Calculated properties

According to HSE06, Al4N3P [P3m1] has a density of electronic states g(E) within roughly 0.2 eV on either side of the Fermi level of 0.018 states/eV per atom.
At the PBEsol level, SrAg2S2 [I4/mmm] (remark: doubtful) shows a hole effective mass (harmonic mean over directions) of 0.563 m₀.
At the PBEsol level, Al$_3$NPAs [P3m1, No. 156] ((11-20) in-plane biaxial strain of +0.5%) (remark: without LO-TO splitting) shows a highest phonon wavenumber at q = 0 (without LO–TO splitting) of 658 1/cm.
At the PBEsol level, ThOsH$_6$ [R-3m, No. 166] (remark: without LO-TO splitting) shows a highest phonon wavenumber at q = 0 (without LO–TO splitting) of 2046 1/cm.
At the PET-OMAD-S (machine-learned potential) level, In$_5$Ga$_3$Sb$_8$ [R3m, No. 160] shows a formation energy of -0.08 eV per atom.
According to PBEsol, Y2HfIn2 [Immm] (remark: without LO-TO splitting) has a highest phonon wavenumber at q = 0 (without LO–TO splitting) of 186 1/cm.
At the MS1 level, BaBiO$_2$I [Cmcm, No. 63] (remark: doubtful: it includes the strain energy of another functional's geometry) shows a formation energy of -1.92 eV per atom.
At the PET-OMAD-S (machine-learned potential) level, HfSi$_5$C$_6$ [R3, No. 146] shows an elastic stiffness constant C$_{44}$ of 124.2 GPa, a Poisson's ratio (Hill) of 0.240, a longitudinal acoustic velocity (polycrystalline average) of 8.575 km/s, an aggregate shear-wave velocity V$_S$ of 5.013 km/s and a Θ$_D$ (elastic) of 741.0 K.
According to PBEsol, YSn [Cmcm, No. 63] (remark: without LO-TO splitting) has a highest phonon wavenumber at q = 0 (without LO–TO splitting) of 180 1/cm.
At the PBEsol+D3 level, Na$_2$HOBr [P2$_1$/m, No. 11] shows a formation energy of -1.74 eV per atom.
According to PBEsol, PbZnSe2 [Cm] (remark: without LO-TO splitting) has a highest phonon wavenumber at q = 0 (without LO–TO splitting) of 221 1/cm.
At the PBEsol level, Mg$_2$CdZnSe$_4$ [Cm, No. 8] shows a static dielectric constant of 8.8.
At the PET-OMAD-S (machine-learned potential) level, MoSi2-type Ti$_2$Pd [I4/mmm, No. 139] shows an incompressibility of 137 GPa.
At the PBEsol level, La$_4$Ga$_4$O$_4$Se$_3$S$_5$ [Pm, No. 6] shows a mean clamped-ion dielectric constant of 7.644 and a direction-averaged n(0) of 2.765.
At the PET-OMat-S (machine-learned potential) level, AuAlSe$_2$ [R-3m, No. 166] shows an elastic stiffness constant C$_{11}$ of 76.03 GPa, an elastic stiffness constant C$_{12}$ of 26.93 GPa, an elastic stiffness constant C$_{13}$ of 38.29 GPa, an elastic stiffness constant C$_{33}$ of 244.6 GPa and an elastic stiffness constant C$_{44}$ of 2.63 GPa.
According to HSE06, CaTl$_2$SiSe$_4$ [I-42m, No. 121] has a theoretical density of 5.738 g/cm^3, an avg. NN distance r$_{NN}$ of 2.617 angstrom, an a of 8.048 angstrom, a lattice constant c of 7.084 angstrom and an average distance from the Ca site to its 4 nearest neighbors of 2.871 angstrom.
At the r2SCAN level, LaGe$_5$ [Immm, No. 71] shows a cell volume per atom of 21.2 Å³ per atom.
At the PET-OMat-S (machine-learned potential) level, Zr$_3$Co$_4$Ge$_4$ [Immm, No. 71] ((001) in-plane biaxial strain of -0.8%) shows a lowest zone-center optical phonon frequency (negative if imaginary) of 63.86 1/cm.
At the rigid-ion Morse (force field) level, Sc$_2$GeO$_5$ [Cmc2$_1$, No. 36] shows a cell volume per atom of 12.1 Å³ per atom. Experimentally, Sc2GeO5 (C2/c) has a volume of 12.69 Å³/atom (diffraction).
At the r2SCAN level, GaNbO$_4$ [Cmcm, No. 63] shows an electron effective mass of 0.91 m₀.
At the PBEsol level, La$_2$Au [P-3m1, No. 164] shows a cell volume per atom of 30.7 Å³ per atom.
At the r2SCAN+rVV10 level, Mg$_2$Ga [P6$_3$/mmc, No. 194] shows a formation energy of -0.04 eV per atom. In experiments on Mg2Ga (P-62c), the formation enthalpy is -35.1 kJ/mol (referred to solid Mg and solid Ga).
According to r2SCAN+SOC, HfTi$_2$Au [P4/mmm, No. 123] has a density of electronic states g(E) within roughly 0.2 eV on either side of the Fermi level of 0.904 states/eV per atom and a Fermi velocity averaged over the Fermi surface of 2.201 10⁵ m/s.
According to vdW-DF2, VTaC [P21/m] has a formation energy of -0.46 eV per atom.